Computed values

DFT-r2SCAN run on Ag2S2Sr (P-3m1, no. 164) finished: calculated least direct gap = 1.26 eV
DFT-r2SCAN run on PbS4Tm2 (Pnma, no. 62) (remark: 4f levels left out) finished: calculated least direct gap = 2.75 eV
DFT-r2SCAN run on AlF6LiPd (P-31c, no. 163) finished: calculated least direct gap = 2.68 eV
DFT-r2SCAN run on KBe2(BO3)F2 (KBBF) (R32, no. 155) finished: calculated least direct gap = 6.95 eV [expt.: optical gap = 9.7 eV (7 K, lowest)]
r2SCAN+rVV10 run on K2S3Ti (C2/c, no. 15) finished: calculated least direct gap = 1.43 eV
r2SCAN+rVV10 run on C4H14MnN8O6 (P-1, no. 2) finished: calculated least direct gap = 0.54 eV
r2SCAN+rVV10 run on TbAg(C2O4)(SO4)·H2O (C2/m) (remark: 4f levels left out) finished: calculated least direct gap = 3.26 eV
DFT-r2SCAN run on RbLaW2O8 (rubidium lanthanum tungstate) (C2/m, no. 12) finished: calculated least direct gap = 4.16 eV, calculated band gap with spin-orbit coupling = 4.04 eV
DFT-r2SCAN run on AgCuIn2S4 (I-42m, no. 121) finished: calculated least direct gap = 0.31 eV
DFT-r2SCAN run on BaRuO3 (barium ruthenate) (P3m1, no. 156) finished: calculated least direct gap = 0.49 eV
r2SCAN+U run on Ga2Mn3O8 (C2/m, no. 12) finished: calculated least direct gap = 1.71 eV
DFT-r2SCAN run on Ge2N3Na (Cmc21, no. 36) finished: calculated least direct gap = 3.24 eV
r2SCAN+rVV10 run on diaboleite (Cl2CuH4O4Pb2) finished: calculated least direct gap = 1.58 eV, calculated band gap with spin-orbit coupling = 1.55 eV
DFT-r2SCAN run on layered perovskite Li2O7SrTa2 (Cmcm, no. 63) finished: calculated least direct gap = 2.87 eV, calculated band gap with spin-orbit coupling = 2.86 eV [expt.: optical gap = 3.9 eV (roughly, at an unstated temperature, by diffuse reflectance, on a powder)]
r2SCAN+rVV10 run on Ag2BaS3SeSn (P1, no. 1) finished: calculated least direct gap = 1.07 eV, calculated band gap with spin-orbit coupling = 0.63 eV
r2SCAN+rVV10 run on Ba3B2S6 (C2/c) finished: calculated least direct gap = 2.44 eV
DFT-r2SCAN run on Li3TaO4 (lithium orthotantalate) (P2/c, no. 13) finished: calculated least direct gap = 5.09 eV, calculated band gap with spin-orbit coupling = 5.01 eV [expt.: Li3TaO4 (alloy, Fm-3m): smallest direct gap = 4.95 eV (diffuse reflectance), band gap = 4.65 eV]
r2SCAN+rVV10 run on Ba2InLaTe5 (Cmc21, no. 36) finished: calculated least direct gap = 1.00 eV, calculated band gap with spin-orbit coupling = 0.79 eV
r2SCAN+U run on Ni2O8Te3 (C2/c, no. 15) finished: calculated least direct gap = 3.54 eV, calculated band gap with spin-orbit coupling = 3.46 eV
DFT-r2SCAN run on Rb2UO4 (rubidium uranate) (I4/mmm, no. 139) finished: calculated least direct gap = 2.20 eV, calculated band gap with spin-orbit coupling = 1.61 eV
DFT-r2SCAN run on BaGa2Mg2N4 (Cm, no. 8) finished: calculated least direct gap = 2.49 eV
DFT-r2SCAN run on ordered Cd0.25Zn0.75O (P3m1, no. 156) finished: calculated least direct gap = 0.59 eV [expt.: Cd0.25Zn0.75O (alloy, P63mc): band gap = 2.46 eV (film, near-band-edge luminescence)]
DFT-r2SCAN run on Ag2TiO3 (silver titanate) (C2/c, no. 15) finished: calculated least direct gap = 1.73 eV
r2SCAN+rVV10 run on CuInP2Se6 (P-31c) finished: calculated least direct gap = 0.53 eV